{"formula": "YbCoIn5", "sg": "P4/mmm", "case": "Sn substituting for In (12-fold site), 1 in 20", "xc": "PBEsol", "remark": "doubtful: the average over energy may be far from the value at the Fermi level itself, and can even change the other way", "density of states within about 0.4 eV of the Fermi level [states/eV per atom]": 1.285}
{"formula": "SnPd2Ti", "sg": "I4/mmm, no. 139", "case": "(100) face, 4.3 Å thin film", "xc": "PBEsol", "work function [eV]": 4.40}
{"formula": "Ca2MgCu4Si3", "sg": "C222", "case": "Ti substituting for Ca, 1 in 6", "xc": "r2SCAN", "lattice constant a [Å]": 5.672, "lattice constant b [Å]": 5.669, "lattice constant c [Å]": 10.20, "mean distance from the doped site to its 17 nearest neighbours [Å]": 3.145, "change in volume per atom [%]": -2.491}
{"formula": "Al5IrFe4", "sg": "P4/mmm, no. 123", "case": "(110) face, 6.1 Å thin film", "xc": "HISS", "remark": "doubtful", "work function [eV]": 4.69}
{"formula": "V4SeS3", "sg": "Pm, no. 6", "xc": "PET-OMat-S (machine-learned potential)", "shear modulus (Hill average) [GPa]": 75.91, "Young's modulus (Hill average) [GPa]": 188.5, "highest zone-centre vibration of the computed cell [cm⁻¹]": 380.3, "energy of mixing from VS and VSe in the Pnma structure [meV/atom]": 11.73, "Poisson's ratio (Hill average)": 0.242, "longitudinal speed of sound in a polycrystal [km/s]": 6.340}
{"formula": "TaRb3Se2Po2", "sg": "Fmm2, no. 42", "xc": "HSE12", "mean electron effective mass [m_e]": 0.90}
{"formula": "Ga2IrCr", "sg": "Fm-3m, no. 225", "case": "rhodium replacing iridium, 1/8 substitution", "xc": "PBEsol", "lattice constant a [Å]": 6.025, "mean distance from the doped site to its 8 nearest neighbours [Å]": 2.597, "change in volume per atom [%]": -0.110}
{"formula": "Y3Pd8Au", "sg": "Cm", "case": "Ag substituting for Pd (site 4 of 4), 1 in 24", "xc": "PET-MAD-S 1.6 (machine-learned potential)", "substitution energy [eV]": 0.66}
{"formula": "CuAgRhI6", "sg": "R3", "xc": "r2SCAN+D3(BJ)", "volume [Å³/atom]": 30.7}
{"formula": "W3NbSe6Te2", "sg": "Pm, no. 6", "case": "tantalum replacing tungsten (site 1 of 3), 1/6 substitution", "xc": "rMS-RPBEl", "density of states within about 0.4 eV of the Fermi level [states/eV per atom]": 0.446}
{"formula": "Al3Pd2Sc3Si", "sg": "P31m, no. 157", "xc": "OFR2", "density of states within about 0.4 eV of the Fermi level [states/eV per atom]": 0.466}
{"formula": "MnMoAs", "sg": "F-43m, no. 216", "xc": "PBEsol", "shear modulus (Hill average) [GPa]": 91.10, "Young's modulus (Hill average) [GPa]": 240.5, "elastic constant C11 [GPa]": 353.3, "elastic constant C12 [GPa]": 157.8, "elastic constant C44 [GPa]": 86.89, "Poisson's ratio (Hill average)": 0.320}
{"formula": "Al4Cu2Fe", "sg": "I4/mmm, no. 139", "case": "(101) face, 11.5 Å thin film", "xc": "HSE06", "work function [eV]": 4.50}
{"formula": "BaZrO3 (barium zirconate)", "sg": "I4/mcm, no. 140", "case": "iridium replacing zirconium, 1/6 substitution", "xc": "r2SCAN", "lattice constant a [Å]": 5.887, "lattice constant c [Å]": 8.371, "mean distance from the doped site to its 6 nearest neighbours [Å]": 2.037, "change in volume per atom [%]": -2.426}
{"formula": "SnCu2Sc2", "sg": "Cmmm, no. 65", "case": "(110) face, 3.9 Å thin film", "xc": "PBEsol", "surface energy [J/m2]": 1.60}
{"formula": "Ta4Co5", "sg": "I4/mmm", "case": "(100) surface, 4.0 Å film", "xc": "PBEsol", "mean distance to the nearest neighbour [Å]": 2.443, "distance between the film's outermost nuclei [Å]": 2.768, "shortest distance between two atoms [Å]": 2.243}
{"formula": "NiPt2Co3Si3", "sg": "P3m1, no. 156", "xc": "HSE06", "density of states within about 0.2 eV of the Fermi level [states/eV per atom]": 0.266}
{"formula": "Zn2LaMg2", "case": "(100) surface slab, film thickness ~9 Å, plane indexed on the ordered lattice, Ce replacing the outermost La atoms", "xc": "LDA+SOC", "net magnetic moment [μB/atom]": 0.11}
{"formula": "LiPF6", "sg": "Fm-3m", "case": "(001) surface, 14.6 Å film", "xc": "HISS", "electron affinity [eV]": 1.09}
{"formula": "CoTiGe", "sg": "Pnma, no. 62", "xc": "r2SCAN", "density of states within about 0.4 eV of the Fermi level [states/eV per atom]": 0.703}
{"formula": "CaCl2 (calcium chloride)", "sg": "P4_2/mnm, no. 136", "xc": "PET-OMAD-S (machine-learned potential)", "volume [Å³/atom]": 27.7, "expt.": "CaCl2 (Pnnm): volume = 28.09 Å³/atom (diffraction)"}
{"formula": "AlCuRh14", "sg": "P4/mmm, no. 123", "case": "neutral rhodium monovacancy (site 1 of 5), 32-site supercell", "xc": "HSE12s", "density of states within about 0.4 eV of the Fermi level [states/eV per atom]": 0.839}
{"formula": "Hf4S5Te3", "sg": "Pm, no. 6", "case": "antimony replacing tellurium (site 3 of 3), 1/6 substitution", "xc": "HSEsol", "density of states within about 0.4 eV of the Fermi level [states/eV per atom]": 0.098}
{"formula": "CuY2Mg2", "sg": "C2/c, no. 15", "case": "neutral magnesium monovacancy, 30-atom simulation cell, with respect to the elemental phases", "xc": "r2SCAN", "formation energy [eV]": 1.33}